GGA-PBE gives the rhodium telluride Rh₄Te (P4/nmm) a theoretical density of 11.13 g/cm3, an energy relative to the most stable decomposition products of 114 meV/atom, a crystal binding energy relative to isolated atoms of 5.08 eV/atom and a total density of states (TDOS) at E_F of 0.82 per eV per atom.
r2SCAN+U+rVV10 predicts that Cs2Cr2HCl5 (Cc) has a mean atomic volume of 26.0 Å³ per atom.
r2SCAN+rVV10 predicts that the cesium beryllium vanadium oxide CsBeVO₄ (P3̄m1) has a magnetization M of 0.00 μB/atom.
r2SCAN+rVV10 predicts that RhPS (P2₁3) has a mean atomic volume of 15.0 Å³ per atom.
r²SCAN predicts that Y3Au3Ga8 (Immm) has a mean atomic volume of 18.7 Å³ per atom.
r²SCAN gives ZnNi(CN)₂ (P4̄m2) a formation enthalpy of 0.24 eV/atom.
r²SCAN predicts that Fe₃GeN₄ (Pmn2₁) has a mean atomic volume of 11.2 Å³ per atom.
the RPA on formation and cohesion (on PBEsol's orbitals) gives the calcium mercury antimonide CaHg₂Sb (Cmcm) an atomisation energy per atom within the random phase approximation (RPA) of 1.68 eV/atom and an ACFDT-RPA formation energy of -0.46 eV/atom.
r2SCAN+rVV10 gives ordered ThSe₁.₅S₀.₅ (Pmc2₁) a magnetization M of 0.00 μB/atom.
r2SCAN+rVV10 predicts that Rb₂La(N₃)Te₂ (P3̄m1) has a formation enthalpy of -0.96 eV/atom.
r2SCAN+U gives the nickel manganese iron oxide NiMnFeO₄ (Imma) a mean atomic volume of 10.4 Å³ per atom.
r2SCAN+U predicts that MnTi₆TeO₁₆ (Cmm2) has a maximum local magnetic moment of 4.11 Bohr magnetons, a volume magnetization μ_0M of 0.00 T and a ferromagnetic stabilization energy relative to the lowest competing magnetic order of -4 meV per magnetic atom.
r2SCAN, harmonic predicts that the lithium hafnium oxide Li₂Hf₃O₇ (P6₃) has a min. optical phonon freq. at Γ (DFT-r2SCAN, neg. if imag.) of 108 cm⁻¹, a highest q = 0 phonon frequency from the analytic part of the r2SCAN dynamical matrix of 791 cm⁻¹, a lowest phonon frequency at cell-doubling wave vectors from r2SCAN (negative values denote imaginary modes) of 59 cm⁻¹, a r²SCAN minimum phonon frequency (negative if imaginary, otherwise set to 0) of 0 cm⁻¹, an ω_max (r2SCAN) of 803 cm⁻¹ and an average phonon frequency (r2SCAN) of 372 cm⁻¹.
a study of an altermagnet's splitting in HSE06 (with r2SCAN's k-mesh correction) predicts that the samarium copper oxide SmCu₂O₄ (C2/c) (remark: from a coarse k-mesh) has a mean AM spin splitting at the HSE06 level of 0.031 eV.
r²SCAN gives BaTaO₂N (Pmc2₁) a formation enthalpy of -2.65 eV/atom.
r2SCAN+rVV10 predicts that Sc₂Al₂CO₄ (R3m) has a mean atomic volume of 10.8 Å³ per atom.
PBEsol+DMFT at 600 K with a fixed double counting, paramagnetic predicts that Sr₂CuO₂Cl₂ (I4/mmm) (double counting: fixed, kelvin: 600) has an E_g (DMFT, paramagnetic) of 0.0 eV, a DMFT mass enhancement of 2.7, a coefficient of the T-linear electronic heat capacity per formula unit in DMFT of 6.0 mJ/(mol K²), a largest persistent on-site moment along one axis in the paramagnetic DMFT solution of 0.3 Bohr magnetons and a largest DMFT instantaneous local moment m_inst along the spin quantisation axis of 0.80 Bohr magnetons. In experiments on Sr2CuO2Cl2 (I4/mmm), the optical gap is 2.0 eV (roughly, at the peak of the charge-transfer exciton, at an unstated temperature, from the optical absorption spectrum).
HSE predicts that Th2SbON (I-4m2) has a computed min. direct gap of 1.01 eV.
r²SCAN gives the lithium chromium titanium oxide Li₂CrTiO₄ (Imma) a mean atomic volume of 8.8 Å³ per atom.
r2SCAN+rVV10 predicts that the lithium molybdenum sulfide LiMoS₂ (P1̄) has a computed E_gap of 1.16 eV.
GGA-PBE gives Ba₃Lu₂O₅Te (P4/mmm) a computed min. direct gap of 2.09 eV.
r²SCAN predicts that BaRh4Ge4 (I4/m) has a magnetization M of 0.00 μB/atom.
PBE+D3 predicts that NOCl₂ (P2₁) has a theoretical density of 1.82 g/cm3.
r2SCAN+U gives Mn3Pd7O20 (P2/m) (remark: the magnetic order is undecided) a maximum local magnetic moment of 2.75 Bohr magnetons, a volume magnetization μ_0M of 0.31 T and a ferromagnetic stabilization energy relative to the lowest competing magnetic order of 0.0 meV per magnetic atom.